Within r2SCAN, monoclinic KScZn2F8 (Cm) is found to have a calculated Eg of 4.76 eV.
monoclinic ordered Ge0.125Si0.875C (Cm) (lattice parameters set to SnSi7C8 values) was studied in PBE0@PBE, where its calculated Eg equals 3.70 eV.
monoclinic WNb2VO8 (Pm) was studied in HSE06, where its calculated Eg equals 0.00 eV.
tetragonal La2WO6 (I-42m) was studied in HSE06@PBE, where its calculated Eg equals 5.81 eV.
Within HSE06@PBE, rhombohedral GaBP2 (R3m) is found to have a calculated Eg of 1.10 eV.
In the lab, Cs2PtCl6 (Fm-3m) shows an optical gap of 2.16 eV (powder). Within BLYP, vacancy-ordered double perovskite Cs2PtCl6 is found to have a calculated Eg of 1.91 eV.
orthorhombic NbRhCoAg (Pmmm) was studied in revTPSS, where its calculated Eg equals 0.00 eV.
Within PBEsol, monoclinic Pd3Ni3GeSi2 (Pm) (+1.5% [100] uniaxial strain) is found to have a calculated Eg of 0.00 eV.
Measurements on unstrained RbCl (rocksalt, Fm-3m) find a band gap of 8.2 eV (80 K, direct, Γ15(3/2)-Γ1 interband threshold, optical absorption). Within r2SCAN, cubic RbCl (Pm-3m) (+3.6% [110] uniaxial strain) is found to have a calculated Eg of 5.67 eV.
Experiment gives Cd0.75Hg0.25Te (alloy, F-43m) an optical gap of 1.03 eV (film, electrodeposited, annealed at 300 C, optical absorption). Within HSE06@PBE, Cd3HgTe4 (Cm) is found to have a calculated Eg of 1.02 eV.
Experimentally, unstrained AlP (F-43m) has a band gap of 2.45 eV (300 K, indirect absorption edge). Within PBE0@PBE, cubic AlP (lattice parameters set to GaP values) is found to have a calculated Eg of 2.87 eV.
Experimentally, Mg0.5Zn0.5O (alloy) has a band gap of 4.5 eV (film). tetragonal ordered Mg0.5Zn0.5O (P4/mmm) was studied in HSE06, where its calculated Eg equals 3.65 eV.
Within LAK, Ba2LaNbO6 (C2/m) (+1.5% biaxial strain in the (010) plane) is found to have a calculated Eg of 3.72 eV.
Within B3PW91, cubic CsBaI3 (Pm-3m) (lattice parameters set to CsPbI3 values) is found to have a calculated Eg of 4.94 eV.
tetragonal ordered AlAs0.8Sb0.2 (I-4m2) ((001) biaxial strain, ε = +1%) was studied in LDA, where its calculated Eg equals 1.08 eV.
K2MgSiO4 (F-43m) was studied in PBEsol, where its calculated Eg equals 2.76 eV.
rhombohedral ordered InGa0.5Al0.5S3 (R3) (ordered, space group R3, 50% unlike pairs) was studied in r²SCAN+rVV10, where its calculated Eg equals 1.56 eV.
monoclinic ZrPtS4 (P2/m) ((100) biaxial strain, ε = -1.6%) was studied in PBEsol, where its calculated Eg equals 0.48 eV.
Within PBE, monoclinic AgAlSSe (Cc) ((010) biaxial strain, ε = +1.5%) is found to have a calculated Eg of 1.40 eV.
Within WC, cubic SrNbO3 (-1.5% [110] uniaxial strain, lateral dimensions fixed) is found to have a calculated Eg of 0.00 eV.
tetragonal ordered Ga0.2Al0.8P (I-4m2) ((001) biaxial strain, ε = +1%) was studied in AM05, where its calculated Eg equals 1.39 eV.
trigonal Cd3SSe2 (P3m1) was studied in GW (G0W0 from LDA), where its calculated Eg equals 1.00 eV.
Experimentally, Al0.4Ga0.6Sb (alloy, F-43m) has a band gap of 1.16 eV (300 K, cast ingot, p-type 8.6e17 to 2.8e18 cm-3, optical). Ga3Al2Sb5 (I-4m2) was studied in PBE0, where its calculated Eg equals 1.34 eV.
Within PBEsol0, rhombohedral Pb2Bi2Te5 (R3m) (remark: doubtful: the step to a band edge, which was taken from another method's bands, may not hold here) is found to have a calculated Eg of 0.55 eV.